First-principles data

| compound | symmetry | case | theory | remark | result | lab value |
|---|---|---|---|---|---|---|
| MgCuO2 | P-4m2 | - | PBEsol | - | C33 97.77 GPa; C44 33.22 GPa; maximum atom-resolved spin moment 0.548 μB; Poisson's ratio (Voigt–Reuss–Hill average) 0.349; isotropic aggregate VP 6.200 km s⁻¹; polycrystalline transverse sound velocity 2.986 km s⁻¹ | - |
| B1 baria | - | - | PBE | - | Poisson's ratio (Voigt–Reuss–Hill average) 0.290; isotropic aggregate VP 4.455 km s⁻¹; polycrystalline transverse sound velocity 2.422 km s⁻¹; Debye temperature from elastic constants 288.8 K | Poisson's ratio 0.297 (isotropic average of measured elastic constants), longitudinal speed of sound 4.523 km/s (rock salt, 298 K, adiabatic, Hill average of single-crystal constants, ultrasonic pulse), transverse speed of sound 2.473 km/s (rock salt, 280 K, adiabatic, Hill average of single-crystal constants, ultrasonic pulse), Debye temperature 291.6 K (rock salt, 298 K, from elastic constants, Hill average of single-crystal constants) |
| rocksalt potassium fluoride | - | - | PET-OMAD-S (machine-learned potential) | - | V/N 19 A^3/atom | volume 19.11 Å³/atom (diffraction) |
| Ta2Ag | P-3m1 | - | PBEsol | - | heat of formation 0.4 eV atom⁻¹ | - |
| YRu2Si2 | I4/mmm | - | WC | - | V/N 16 A^3/atom | - |
| InP (indium monophosphide) | - | [110] axis strained uniaxially by +1.2% | TPSS | - | V/N 26 A^3/atom | unstrained InP (F-43m): volume 25.41 Å³/atom (diffraction) |
| merenskyite (palladium ditelluride) | - | (0001) biaxial strain, ε = +1.6% | PBEsol | - | length of lattice vector a 4.106 Å; length of lattice vector c 4.973 Å; mass density 8.271 g/cm³; mean nearest-neighbor separation 2.712 Å; shortest Te–neighbor distance in the first coordination shell 2.712 Å; first-shell Te bond distance (max.) 2.712 Å | unstrained PdTe2 (CdI2 type, P-3m1): density 8.29 g/cm³ (polycrystal); unstrained PdTe2 (P-3m1): a = 4.03, c = 5.12 Å |
| LiI | P63mc | - | HSE06 | - | theoretical Eg (direct) 5.152 eV | LiI (P63mc): optical gap 6.12 eV (film, exciton spectrum) |
| Na3As-type trilithium phosphide | - | - | PBE0 | - | theoretical band-gap energy 1.9 eV | - |
| galena (lead monosulfide) | Fm-3m | - | PBEsol | - | V/N 26 A^3/atom | volume 25.86 Å³/atom (120 K, diffraction) |
| rocksalt lead monotelluride | Fm-3m | - | PBEsol | - | length of lattice vector a 6.435 Å; mass density 8.347 g/cm³; mean nearest-neighbor separation 3.217 Å; average bond length from Te to its 6 closest atoms 3.217 Å | a = 6.45 Å (single crystal, single-crystal X-ray diffraction), density 8.164 g/cm³ (cubic, 298 K) |
| TaRuCN | P3m1 | - | LDA | - | theoretical band-gap energy 0.0 eV | - |
| B2PSb | P-4m2 | - | rSCAN | - | V/N 15 A^3/atom | - |
| GeSiC2 | P-4m2 | [001] axis strained uniaxially by -1% | HSE06@PBE | - | theoretical band-gap energy 2.4 eV | - |
| stishovite (silicon(IV) oxide) | P42/mnm | at a pressure of 8 GPa | PBEsol | - | electron effective mass 0.46 m_e | SiO2 (amorphous): electron mass 0.5 m_e (film, tunnelling effective mass, thermally grown thin oxide, Fowler-Nordheim tunnelling) |
| anatase-type zirconium(IV) oxide | - | - | GW (G0W0 from PBE) | - | theoretical band-gap energy 5.6 eV | ZrO2 (phase not stated): band gap 5.8 eV |
| L10 AuCu | P4/mmm | - | PBEsol | - | Debye temperature from elastic constants 239.4 K | - |
| zincblende aluminum monophosphide | F-43m | - | PBEsol | - | κl,avg (300 K) 86.45 W/(m K); directionally averaged lattice thermal conductivity at 300 K without isotope scattering 86.45 W/(m K) | thermal conductivity 0.9 W/(cm K) (300 K) |
| K2HgO2 | I4/mmm | - | PBEsol | - | heat of formation -1.1 eV atom⁻¹ | - |
| A15 V3Ge | - | - | PBE | - | density of states within about 0.2 eV of the Fermi energy 1.456 states/eV per atom | - |
| hcp Li | P63/mmc | - | LAK | - | V/N 21 A^3/atom | volume 21.34 Å³/atom (78 K, diffraction) |
| GaBP2 | P-4m2 | - | LDA | - | lowest Γ-point phonon frequency excluding acoustic modes (imaginary reported as negative) 163.1 1/cm | - |
| Cu (copper) | - | (001) biaxial strain, ε = -1.6% | GFN1-xTB (tight binding) | - | total energy per atom referenced to zero strain 0.965 meV atom⁻¹; average in-plane stress (σxx + σyy)/2 (tensile > 0) -0.940 GPa | - |
| niobium iron antimonide half-Heusler | - | - | revTPSS | - | electron effective mass 0.31 m_e | - |
| Rh2CuAl | P4/mmm | - | PET-OMAD-S (machine-learned potential) | - | bulk elastic modulus 200 GPa | - |
| alpha-elemental tin | Fd-3m | (001) biaxial strain, ε = +3% | LDA (VWN) | - | theoretical band-gap energy 0.0 eV | unstrained Sn (α, Fd-3m): band gap 0.0 eV (0 K) |
| SrZn2Sb2 | P-3m1 | - | LDA | doubtful | density of states within about 0.2 eV of the Fermi energy 0.043 states/eV per atom | - |
| PdAgSn2 | P-3m1 | - | PBEsol | without LO-TO splitting | highest optical phonon frequency at Γ 193 1/cm | - |
| fluorite-type LuH2 | Fm-3m | - | PBE | - | density of states within about 0.2 eV of the Fermi energy 0.191 states/eV per atom; mean carrier speed at the Fermi energy 7.226 10⁵ m/s | - |
| HfAl3 (hafnium trialuminide) | I4/mmm | cell parameters taken from TiAl3 | PBEsol | - | density of states within about 0.2 eV of the Fermi energy 0.308 states/eV per atom; mean carrier speed at the Fermi energy 6.403 10⁵ m/s; directionally averaged bare plasma frequency 4.947 eV; basal-plane Drude plasma energy ħω_p 5.035 eV; Drude plasma frequency for light polarized along c 4.767 eV; (ρλ)_avg over directions 14.44 10⁻¹⁶ Ω m² | - |
| C49 titanium disilicide | - | - | PBEsol | - | polycrystalline transverse sound velocity 5.308 km s⁻¹; Debye temperature from elastic constants 723.5 K | TiSi2 (Fddd): transverse speed of sound 5.34 km/s (at room temperature, from the elastic constants, on a single crystal), Debye temperature 662 K (single crystal, calorimetric, T^3 term of the specific heat) |
| ZrTiN2 | P-6m2 | - | MACE-MPA-0 (machine-learned potential) | - | lowest Γ-point phonon frequency excluding acoustic modes (imaginary reported as negative) 190.1 1/cm | - |